Simulation summary

Crystal  Space group  System  experiment  Method  Remark  Result
SnGe2SeTe2  Cm, #8  -  -  SevenNet-0 (machine-learned potential)  -  formation enthalpy -0.22 eV per atom
PtZnSn2  P-3m1  -  -  optB88-vdW  -  formation enthalpy -0.31 eV per atom
MgCdZnTe3  P3m1, #156  -  -  PBE+D3  -  calculated lowest direct bandgap 1.065 eV
PbSnF4  R-3m  -  -  DFT (PBEsol)  -  formation enthalpy -2.24 eV per atom
white tin (Sn)  -  -  volume 27.06 Å³/atom (298 K, diffraction)  SevenNet-l3i5 (machine-learned potential)  -  V/N 28.4 Å^3/atom
Co6PdNi  Pm  -  -  DFT (PBE)  doubtful: it includes the strain energy of another functional's geometry  formation enthalpy 0.08 eV per atom
Co2AgAl  P-6m2  -  -  DFT (PBE)  -  formation enthalpy 0.10 eV per atom
WTiS4  Imma, #74  at 15 GPa  -  PET-MAD-S 1.6 (machine-learned potential)  -  V/N 15.8 Å^3/atom
Ge2BiAlS5  P3m1  -  -  DFT (LDA)  doubtful: it includes the strain energy of another functional's geometry  formation enthalpy -0.55 eV per atom
ordered Mg0.5Cd0.5S  R-3m, #166  +0.75% biaxial strain in the (0001) plane  -  DFT (PBE)  -  unit-cell parameter a 3.826 Å; unit-cell parameter c 18.51 Å; calculated density 4.265 g/cm3; ⟨dNN⟩ 2.671 Å; shortest Cd nearest-neighbour distance 2.743 Å; maximum first-shell Cd–neighbour separation r_max 2.743 Å
Cr2F3Cl3  -  2D sheet, +0.8% uniaxial strain in its plane, at right angles to a shortest lattice vector  -  DFT (PBEsol)  doubtful  ionization potential (IP) 6.21 eV
CuZn5Te6  P3m1, #156  -  -  DFT (PBEsol)  doubtful: it includes the strain energy of another functional's geometry  formation enthalpy -0.30 eV per atom
ordered Hf0.75Zr0.25S2  Amm2, #38  -  -  DFT (PBEsol)  -  conduction-band effective mass 0.47 m_0
SnGeSi2O8  Imm2, #44  +2% biaxial strain in the (010) plane, other dimensions held  -  DFT (r2SCAN)  -  reciprocal of the direction-averaged inverse hole effective mass 1.378 m_0
Zr4CBi4  I4/mmm  -  -  PET-OMAD-S (machine-learned potential)  -  elastic tensor component C11 81.28 GPa; elastic tensor component C12 44.33 GPa; elastic tensor component C13 51.33 GPa; elastic tensor component C33 118.6 GPa; elastic tensor component C44 -5.09 GPa
Nb2W3C2N3  Pm, #6  -  -  DFT (LDA)  -  V/N 10.3 Å^3/atom
ordered Si1.5Ge0.5C  P63mc, #186  -  -  DFT (PBE)  -  electronic DOS in a window of about ±0.4 eV centered on the Fermi energy 0.230 states/eV per atom
alpha-quartz SiO2  P3121, #152  -1% biaxial strain in the (0001) plane  unstrained SiO2 (P3221): highest zone-centre phonon 1157 cm⁻¹ (1.5 K, infrared reflectivity fit)  DFT (PBE)  without LO-TO splitting  highest-frequency Γ mode without LO–TO splitting 1126 cm-1
ordered Ta0.5Nb0.5N  P-6, #174  -1% biaxial strain in the (0001) plane  -  DFT (PBEsol)  doubtful  electronic DOS in a window of about ±0.4 eV centered on the Fermi energy 0.132 states/eV per atom
Sr2RuPbO6  I4/m, #87  -  -  LAK  -  magnetic moment per atom 0.25 μB per atom
ZnAg3  Cmmm  on the lattice of AuAg3  -  DFT (PBE)  -  ⟨dNN⟩ 2.908 Å; mean bond length between the Zn site and its 12 nearest neighbours 2.932 Å
BaMoP2O8  C2/m, #12  +1.6% biaxial strain in the (001) plane  unstrained BaMoP2O8 (monoclinic yavapaiite-type, C2/m): ordered moment 1.42 μB (for Mo, 1.5 K, neutron powder diffraction)  r2SCAN+rVV10  doubtful: differences from other cells or methods may come from unequal k-meshes, smearings or other settings  highest spin moment of any atom 1.770 μ_B
Bi3SbSeSTe4  -  2D sheet  -  PBE+D3  doubtful  ionization potential (IP) 5.31 eV
Li2CdSiTe4  I-4, #82  -  -  PBE+D4  -  bulk modulus 32 GPa